Calculated properties

compound  symmetry  case  theory  remark  result  measured
wurtzite GaN  P63mc  (10-10) surface, 5.6 Å film  HSE06@PBE  -  calculated band gap 2.95 eV  bulk GaN (P63mc): band gap 3.5 eV (bulk)
Hg1 Mg3 O6 Zn2  C2, #5  -  HSE  -  calculated widest gap near the Fermi level 2.488 eV; calculated gap between filled and empty levels 2.488 eV  -
Co4 Fe1 (1 0 0) surface  C2/m, #12  3.6 Å film  GGA-PBEsol  -  mean distance to the nearest neighbour 2.350 Å; distance between the film's outermost nuclei 2.591 Å; shortest distance between two atoms 2.340 Å  -
Ti3MoSi3Ge  Pmm2  Ga substituting for Si (site 3 of 3), under -2.4% of biaxial strain in the (001) plane (on the ordered crystal's own axes), 16.7% Ga  GGA-PBEsol  -  lattice constant a 3.415 Å; lattice constant b 4.316 Å; lattice constant c 7.802 Å; mean distance from the doped site to its 12 nearest neighbours 2.754 Å; change in volume per atom 1.002 %  -
CuAl₂O₄ spinel  -  -  GGA-PBEsol  -  volume 9.4 Å³ per atom  volume 9.33 Å³/atom (diffraction)
hexagonal TaSi₂  -  -  SevenNet-l3i5 (machine-learned potential)  -  formation energy -0.48 eV per atom  formation enthalpy -27.9 kcal/mol, or -0.403 eV/atom (298 K)
Cd3 Nb2 P2 Sb2  Cmm2, #35  -  r²SCAN  -  volume 25.1 Å³ per atom  -
rock-salt HfN (0 0 1) surface  -  9.0 Å film  GGA-PBEsol  -  work function 2.25 eV  HfN (Fm-3m): work function 3.7 eV
Al4 As2 P1 Sb1  Cm, #8  -  PET-MAD-S 1.6 (machine-learned potential)  -  bulk modulus 65 GPa  -
MnSeO4  Cmcm  neutral Mn vacancy, 36-atom cell  GGA-PBEsol  not the ground state  net spin moment of the cell 23 μB; largest spin moment on one atom 3.829 μB  -
Hf1 O4 Si1  Cmmm, #65  -  PET-OMAD-S (machine-learned potential)  -  volume 10.1 Å³ per atom  Hf1 O4 Si1 (I41/amd): volume 10.73 Å³/atom (diffraction)
In2AlGaN4  Pm  -  GGA-PBE  -  hole mass (harmonic mean over directions) 0.292 m_e  -